Task: estimate the HSE06 result for rock-salt NaCl (Fm-3m).
Answer: theoretical direct gap E_g,dir 6.459 eV
Experiment gives it a band gap of 8.5 eV (NaCl structure, approximate value).

Q: What does r²SCAN give for rock-salt NbC?
A: The density of states within about 0.2 eV of the Fermi energy is 0.354 states/eV per atom, the Fermi-surface average of v_F is 8.445 10⁵ m/s, the unscreened plasma energy averaged over polarisation directions is 7.652 eV and the mean ρ_0 × λ over crystal directions is 7.196 10⁻¹⁶ Ω m².

Task: estimate the PBEsol result for NbCu (P63/mmc).
Answer: bulk elastic modulus 167 GPa

Task: estimate the PBEsol result for CaCd3O4 (Pm-3m).
Answer: Hill shear modulus 58.48 GPa, Young's modulus (Voigt–Reuss–Hill average) 153.5 GPa, frequency of the highest optical mode at Γ in the computed cell 390.1 cm-1, excess enthalpy over a mechanical mixture of Fm-3m CdO and Fm-3m CaO -14.49 meV per atom, Poisson's ratio (Voigt–Reuss–Hill average) 0.313 and longitudinal wave velocity of the polycrystalline aggregate 5.550 km s⁻¹

Q: What does r²SCAN give for BaB6 (Pm-3m) (keeping the CaB6 lattice)?
A: The theoretical band gap E_g is 0.0 eV.

Task: estimate the PBEsol result for ZnTe (F-43m) ((110) in-plane biaxial strain of -1.5%, no out-of-plane cell relaxation).
Answer: average nearest-neighbour interatomic distance 2.597 Å, shortest Te–X distance (X in the first shell) 2.597 Å and longest center-to-vertex distance in the Te coordination polyhedron 2.603 Å

Q: What does PBEsol give for B2 LuAu ((001) in-plane biaxial strain of +3%, no out-of-plane cell relaxation) (remark: without LO-TO splitting)?
A: The highest phonon wavenumber at q = 0 (without LO–TO splitting) is 73 cm-1.

Q: What does r²SCANh give for ceria (CeO2) (Fm-3m) (+2% biaxial strain in the (001) plane)?
A: The theoretical direct gap E_g,dir is 3.001 eV.
Experimentally, unstrained CeO2 (cubic fluorite, Fm-3m) has a smallest direct gap of 3.27 eV (powder, UV-vis absorption).

Q: What does r²SCAN give for Ta2RuAl (I4/mmm) (on the lattice of Ta2RuCu)?
A: The density of states within about 0.2 eV of the Fermi energy is 0.898 states/eV per atom, the Fermi-surface average of v_F is 4.394 10⁵ m/s, the unscreened plasma energy averaged over polarisation directions is 6.199 eV, the bare in-plane plasma frequency ω_p,ab is 5.615 eV, the c-axis unscreened plasma energy is 7.228 eV and the mean ρ_0 × λ over crystal directions is 6.883 10⁻¹⁶ Ω m².

Q: What does PBEsol give for rock-salt CaSe?
A: The elastic stiffness coefficient c44 is 27.41 GPa, the Poisson's ratio (Voigt–Reuss–Hill average) is 0.227, the longitudinal wave velocity of the polycrystalline aggregate is 5.028 km s⁻¹, the v_t (polycrystal) is 2.989 km s⁻¹ and the Debye temperature derived from elastic moduli is 336.1 K.

Q: What does PBE+D3(BJ) give for 6H-SiC (P63mc) (ε_[0001] = +3%, uniaxial)?
A: The electron effective mass is 0.67 m0.
When unstrained SiC (6H, P63mc) is measured, the electron mass is 0.61 m_e.

Task: estimate the PBE result for Sn4SbAs3 (Pm-3m).
Answer: heat of formation 0.0 eV atom⁻¹